Computed values

With PET-OMat-S (machine-learned potential), we obtain for Ga4AlPSb4 (space group Cm) a V/N of 28.2 Å3/atom.

With PET-MAD-S 1.6 (machine-learned potential), we obtain for Cu2InGaSe4 (space group I-4) a V/N of 25.0 Å3/atom.

Calculations on FeSi₄As₄ (space group P1) with PBEsol yield a V/N of 17.6 Å3/atom.

Calculations on tetragonal CsO₂ with r2SCAN yield a V/N of 23.1 Å3/atom. Experiment gives it a volume of 24.55 Å³/atom (diffraction).

Calculations on Sc₂Pt₄AlGe (space group Amm2) with r2SCAN yield a V/N of 16.5 Å3/atom.

With PBEsol, we obtain for CoNiMn₂ (space group P4/mmm) a V/N of 11.5 Å3/atom.

Calculations on MgZrN₂ (space group I4₁/amd) with PBEsol yield a V/N of 11.3 Å3/atom.

With SevenNet-l3i5 (machine-learned potential), we obtain for CaRh₂In (space group R3̄m) a V/N of 21.6 Å3/atom.

Calculations on LuScPd₂ (space group Immm) with HSE06 yield a V/N of 19.2 Å3/atom.

With r2SCAN, we obtain for Ba₂PtSi (space group R3m) a V/N of 37.3 Å3/atom.

Calculations on RuCu₂Al₃ (space group P4/mmm) with r2SCAN yield a V/N of 13.1 Å3/atom.

With PET-MAD-S 1.6 (machine-learned potential), we obtain for Ba₃Zn₄Ge₂ (space group C2/m) a V/N of 27.8 Å3/atom.